compound; symmetry; case; theory; remark; result; measured
Na4MoWO8; F-43m; -; DFT (PBEsol); -; direction-averaged hole mass m_h (harmonic mean) 4.629 mₑ; -
Ga3Al3N2P4; Cm; Cd_{Al} center (site 3 of 3), dopant: Cd, 16.7%; DFT-LDA; -; "unit-cell edge length a 13.57 angstrom; b 3.564 angstrom; lattice parameter c 8.698 angstrom; average nearest-neighbor distance at the doped site 2.185 angstrom; relative variation of the volume per atom 1.109 %"; -
Pd2PtNi3Ge2Si; Pm; -; DFT (PBEsol); -; V/N 13.2 Å^3/atom; -
hafnium tin telluride (Hf2SnTe6); P-3m1; Bi_{Sn} center, 1-in-4 replacement; optB88-vdW; -; DOS within ~0.4 eV of E_F 0.361 states/eV per atom; -
IrPt4; I4/m; (001) surface, 3.9 Å film; DFT (PBE); -; DOS within ~0.2 eV of E_F 1.552 states/eV per atom; -
In3AlNP3; Amm2; -; DFT (PBE); -; "unit-cell edge length a 3.959 angstrom; b 7.969 angstrom; lattice parameter c 11.25 angstrom"; -
intermetallic LuIn3 (111) surface; Pm-3m; 10.4 Å thin film; revPBE+D3(BJ); doubtful; DOS within ~0.2 eV of E_F 0.475 states/eV per atom; -
cubic Laves phase HfZn2; -; Sc_{Hf} center, 1-in-8 replacement; DFT (PBEsol); -; energy of substitution -0.23 eV; -
titanium molybdenum nitride (Ti3MoN2); Imm2; (010) face, 6.2 Å thin film; PET-OMAD-S (machine-learned potential); -; specific surface energy 1.99 J/m^2; -
Sb2S3 (diantimony trisulfide); R-3m; 2D slab, 3-layer; HSE06@PBE; -; EA 4.98 eV; -
BiS2 (bismuth disulfide); C2/m; -; DFT (PBE); -; V/N 25.6 Å^3/atom; -
Sn2PbSi2Ge5; C2; -; PBE+D3(BJ); doubtful: it includes the strain energy of another functional's geometry; formation energy referenced to the C2 phases of Sn2Si3Ge5 and Sn2Pb3Ge5 8.629 meV/atom; -
GeO2 (germanium(IV) oxide); -; (001)-cut slab, film thickness ~7 Å; WC; -; EA 6.44 eV; -
lithium iron phosphide (LiFeP); P4/nmm; -; DFT (PBEsol); doubtful; lattice parameter c 5.867 angstrom; a = 3.692, c = 6.031 Å (powder X-ray diffraction)
rhombohedral elemental bismuth; R-3m; -; DFT (PBE); -; V/N 36.7 Å^3/atom; volume = 35.38 Å³/atom (diffraction)
Zr4CAs4; I4/mmm; -; PET-OMat-S (machine-learned potential); -; V/N 26.5 Å^3/atom; -
dhcp La; P63/mmc; (0001) surface, 21.2 Å film; DFT (PBE); -; specific surface energy 0.68 J/m^2; -
scandium indium oxide (ScInO3); R-3; -; DFT (PBEsol); -; ΔE_f -2.61 eV/atom; -
Se; C2; -; PBEsol+D3(BJ); doubtful: it relaxed to a cell whose proportions differ from the given one's by over 8%; V/N 22.3 Å^3/atom; Se (P21/c): volume = 30.28 Å³/atom (diffraction)
zinc-blende GaSb; F-43m; -; PET-OMat-S (machine-learned potential); -; V/N 30.0 Å^3/atom; -
CsKH2F4; I422; -; DFT-LDA; -; V/N 14.8 Å^3/atom; -
In3P2Sb; P3m1; -; DFT (PBEsol); -; "unit-cell edge length a 4.302 angstrom; lattice parameter c 10.60 angstrom"; -
Cs2RbTaO8; I-42m; N substituting for O (7-fold site), 1 in 16; DFT-LDA; -; energy of substitution 2.89 eV; -
lithium antimonide (LiSb); P4/mmm; neutral H_{i} center, simulation box of 32 atoms; DFT (PBEsol); doubtful; DOS within ~0.4 eV of E_F 0.311 states/eV per atom; -
iron nickel silicide (FeNiSi2); P2_1; (001) face, 4.5 Å thin film; DFT (PBE); doubtful: the gap is so narrow that the bands may be crossed or inverted; calculated electronic band gap 0.06 eV; -
rutile vanadium(IV) oxide; -; -; DFT (PBE); doubtful: it includes the strain energy of another functional's geometry; ΔE_f -2.40 eV/atom; formation enthalpy = -713 kJ/mol (tetragonal)
Si5C4Ge; Cm; neutral Cu_{i} center, simulation box of 30 atoms; DFT (PBEsol); -; DOS within ~0.4 eV of E_F 0.092 states/eV per atom; -
Ag (metallic silver); -; (111) face, 12.0 Å thin film; DFT-LDA; -; E_vac − E_F 4.94 eV; work function = 4.46 eV (single crystal, (111) face)
BiSbSTe2; R3m; sheet, 1 layer; PBE+D3; doubtful; EA 4.03 eV; -
HfMoCN (11-20) surface; P3m1; 7.5 Å thin film; r2SCAN meta-GGA; -; E_vac − E_F 4.10 eV; -
Cd3ZnCl8; C2/m; sheet, 1 layer; PBE+D3(BJ); -; cleavage energy 0.19 J/m^2; -
HfSSe; C2/m; sheet, 1 layer; PBE+D3(BJ); -; electron band mass 0.31 mₑ; -